Calculated properties

crystal; space group; system; theory; remark; calculated bandgap energy [eV]; experimental value
AuPt₂Mg₃; P4/mmm; (110) biaxial strain, ε = +1.5%; HSE06 hybrid DFT; -; 0.00; -
In₂SnS₂Te₂; R3m; -; HISS; -; 0.00; -
In4PAsSb2; Pmm2; -; HSE06 hybrid DFT; -; 0.31; -
SnPb₅Se₆; P-3m1; -; DFT-LDA; doubtful: the gap is so narrow that the bands may be crossed or inverted; 0.08; -
Ga₂O₃; R3m; -; HSE06 hybrid DFT; -; 3.78; Ga2O3 (β, C2/m): band gap 4.85 eV
AsNO; Cc; constrained to the PNO lattice; DFT (PBEsol); -; 2.31; -
ScYAs₂; R-3m; -; DFT-LDA; -; 0.00; -
MgZr₂ScN; P4/mmm; -; HSE06 hybrid DFT; -; 0.00; -
CaSnAs2O8; C2/m; -; PBEsol+D3(BJ); -; 2.58; -
wurtzite BeO; P63mc; -; DD-RSH-CAM; -; 11.70; band gap 10.6 eV (wurtzite)
D022 Pd₃V; -; (001) biaxial strain, ε = +2%; AM05+SOC; -; 0.00; -
half-Heusler SnRhNb; -; -; N12-SX; -; 1.50; -
SnZnAgSc; Pmmm; -; WC; -; 0.00; -
HfSeS; P3m1; -; evGW0@PBEsol; -; 1.54; -
AlGeO₃; P-31m; -; DFT (PBEsol); -; 3.26; -
HfLi₂F₆; P-31m; -; QSGW; -; 13.88; -
TaMoW2; Fm-3m; -; DFT (PBEsol); -; 0.00; -
Mn₃Si; Pm-3m; -; HISS; -; 0.00; Mn3Si (Fm-3m): band gap 0 eV (metallic, no gap)
Ga₃Mg₅Sr₂; Amm2; -; HSE12s; -; 0.00; -
CClF₃; Cmc2₁; at a pressure of 2 GPa; DD-r2SCANH; -; 12.01; -
Al₄InP₄Sb; R3m; +3% axial strain in the [11-20] direction; HSE06 hybrid DFT; -; 0.71; -
BiScS₃; P2₁/m; -; HSE06 hybrid DFT; -; 1.91; -
Sn₂GePb₅; Cmm2; -; HSEsol+SOC; -; 0.00; -
Al₃InSbAs₃; P3m1; -; HSE06 hybrid DFT; -; 1.19; -
Ga₄InAgTe₃SSe₄; Cm; -; B3LYP; -; 1.62; -
Ni₁₀PtFe; C2/m; -2.4% axial strain in the [010] direction; PBEsol+SOC; -; 0.00; -
MnCd₂I₅Cl; Cm; +1.5% axial strain in the [100] direction; PBEsol+DMFT; -; 2.48; -
brownmillerite Al₂Ca₂O₅; -; -; HSEsol; -; 5.19; -
linzhiite (FeSi₂); -; -; HSEsol; -; 0.00; FeSi2 (beta (orthorhombic), Cmce): band gap 0.81 eV (single crystal, 4 K, optical transmission)
B2PSb; R3m; -; GW (G0W0 from HSE06); -; 1.09; -
MgSiO₃; Ibam; -; PBEsol+D3(BJ); -; 4.38; MgSiO3 (enstatite, Pbca): band gap 8.8 eV (300 K, normal-incidence specular reflectance)
Zn₄S₂SeTe; Cm; constrained to the Sn₄S₂SeTe lattice; M11; -; 6.58; -